DFT results

Compound; Space group; System; Method; Remark; Result; lab value
intermetallic Ti2Cu3; No. 139; -; hybrid DFT (HSE06); doubtful; cell volume per atom 13.9 Å³ per atom; volume = 13.77 Å³/atom (diffraction)
Mn4Rh4CoIr3Si4; No. 215; -; DFT (PBEsol); -; formation energy per atom -0.47 eV/atom; -
Ba4PtOI2; P2/m; -; DFT (PBEsol); -; formation energy per atom -1.60 eV/atom; -
CsLiOsO4; I-4; -; MACE-MPA-0 (machine-learned potential); -; formation energy per atom -1.53 eV/atom; -
intermetallic Ni4Ag3; No. 139; -; DFT (r2SCAN); -; "second-order elastic constant C13 128.0 GPa; second-order elastic constant C33 162.5 GPa; second-order elastic constant C44 68.77 GPa; max. atomic spin moment ms 0.719 μ_B; VRH Poisson's ratio 0.349; longitudinal wave speed cL in a polycrystal 4.606 km/s"; -
RbKHgSb; F-43m; -; DFT (r2SCAN); -; "density of states N(E) averaged over approximately EF ± 0.2 eV 0.558 states/eV per atom; mean Fermi speed 3.416 10⁵ m/s; structural energy difference relative to the P-6m2 form 16.33 meV atom⁻¹"; -
intermetallic Ta5W2; No. 12; -; DFT-LDA; -; density of states N(E) averaged over approximately EF ± 0.2 eV 0.934 states/eV per atom; -
lead copper zinc phosphide (Pb3Cu2Zn2P4); No. 164; -; hybrid DFT (HSE06); -; density of states N(E) averaged over approximately EF ± 0.4 eV 0.137 states/eV per atom; -
intermetallic Ni3Ag2CuSn2; No. 6; -; hybrid DFT (HSE06); -; density of states N(E) averaged over approximately EF ± 0.2 eV 0.330 states/eV per atom; -
intermetallic Ti5In3; No. 65; -; DFT (PBEsol); -; "density of states N(E) averaged over approximately EF ± 0.2 eV 1.213 states/eV per atom; G_VRH 46.67 GPa; aggregate Young's modulus Y (VRH) 122.8 GPa; VRH Poisson's ratio 0.315; longitudinal wave speed cL in a polycrystal 5.072 km/s; shear sound speed (polycrystalline) 2.636 km/s"; -
intermetallic MgTaCo4Ga2; No. 123; +0.75% uniaxial strain parallel to [110]; DFT (r2SCAN); -; cell volume per atom 12.5 Å³ per atom; -
PbGeSi4N8; I-4; +1.5% shear strain between [100] and [001]; DFT (PBEsol); -; "strain energy per atom 1.023 meV atom⁻¹; tangential stress 2.117 GPa"; -
BCl3; No. 176; pressurized to 8 GPa; TM; -; theoretical minimum direct band gap 4.265 eV; -
K2CoTe2; Ibam; no spin; BLYP; doubtful: the average over energy may be far from the value at the Fermi level itself, and can even change the other way; density of states N(E) averaged over approximately EF ± 0.4 eV 1.063 states/eV per atom; -
sodium niobium oxide (NaNbO3); No. 99; -; MS0; -; cell volume per atom 12.5 Å³ per atom; NaNbO3 (Pbcm): volume = 11.89 Å³/atom (diffraction)
intermetallic Hf3Rh; No. 223; -; HSEsol; -; density of states N(E) averaged over approximately EF ± 0.2 eV 0.752 states/eV per atom; -
tungsten molybdenum nitride (WMo5N3); No. 156; -; r2SCAN+SOC; -; formation energy per atom -0.27 eV/atom; -
BeCdSnPbP4; No. 82; -; hybrid DFT (HSE06); -; "density ρ 5.165 g/cm3; average nearest-neighbor distance ⟨dNN⟩ 2.336 Å; unit cell dimension a 5.676 Å; c-axis length 11.40 Å; Pb-site bond length averaged over the 4 nearest neighbours 2.622 Å"; -
intermetallic ScAuSn5; No. 123; -; hybrid DFT (HSE06); -; theoretical VBM–CBM gap 0.00 eV; -
C24H18NPS; No. 2; -; rVV10; -; distance from N to its farthest first-shell neighbor 1.429 Å; -
Si5Ge2Sn3; Imm2; -; LDA (VWN); -; density of states N(E) averaged over approximately EF ± 0.2 eV 0.043 states/eV per atom; -
W2Nb2CN; No. 156; -; OFR2; -; theoretical VBM–CBM gap 0.00 eV; -
CuGeF4; No. 15; -; DFT (r2SCAN); -; "shortest F–neighbor distance in the first coordination shell 1.848 Å; distance from F to its farthest first-shell neighbor 2.317 Å"; -
ordered Hf1.5Zr0.5C; No. 6; uniaxial [010] strain of +2%, laterally clamped; DFT (r2SCAN); -; "average nearest-neighbor distance ⟨dNN⟩ 2.267 Å; shortest Zr–neighbor distance in the first coordination shell 2.314 Å; distance from Zr to its farthest first-shell neighbor 2.322 Å"; -